DFT results

PtPd5Ag4 in P4/mmm / MACE-MPA-0 (machine-learned potential) / mean atomic volume 16.4 Å3/atom
Au2AgIn2 in Pmmn, neutral point defect V_Au (next to 2 Ag and 6 In), 30-atom host supercell / r2SCAN / density of states within about 0.4 eV of the Fermi energy 0.333 states/eV per atom
Pb6S2Te3Se in Cm / MACE-MPA-0 (machine-learned potential) / bulk modulus 36 GPa
Sr2La2O5 in Cmce, point defect Hf_La, 1/8 substitution / r²SCAN+D3(BJ)-ATM / substitution energy 1.68 eV
nickel orthovanadate (Ni3V2O8) in Cmce, point defect N_O (site 2 of 3), 1/16 substitution / PBEsol / calculated E_LUMO − E_HOMO 0.000 eV
Fe3Pt4Cu in P4/mmm, point defect Mn_Fe (site 2 of 2), with 8.33% manganese / PBEsol / unit cell dimension a 2.714 Å / length of lattice vector c 14.56 Å / avg. dopant–NN distance (12 neighbors) 2.669 Å / volume change per atom 0.341 %
RuCrP2 in Pmc21, (010) facet, t_film = 12.2 Å / HSE06 (remark: doubtful: it includes the strain energy of another functional's geometry) / surface energy 2.53 J m⁻²
La3GeSe2 in C2/m / HSE12s / density of states within about 0.4 eV of the Fermi energy 0.289 states/eV per atom
cobalt metal (Co) in Fm-3m / r2SCAN / total magnetic moment per cell 50.1 μ_B / largest single-site spin moment (m_max) 1.932 μ_B [measured: Co (cubic close-packed (fcc), nanocrystalline, Fm-3m): ordered moment 1.8 μB (film, 21.6 nm, for Co, 300 K, SQUID magnetometry)]
L11 PdAg, point defect Cu_Pd, 1/16 substitution / r2SCAN / density of states within about 0.4 eV of the Fermi energy 0.411 states/eV per atom
HfNbTe4 in P-3m1, Al substituting for Nb, 1 in 4 / r2SCAN / density of states within about 0.4 eV of the Fermi energy 0.390 states/eV per atom
LaAg9Zn3 in P-1 / r2SCAN / unit cell dimension a 5.270 Å / b lattice parameter 7.051 Å / length of lattice vector c 7.204 Å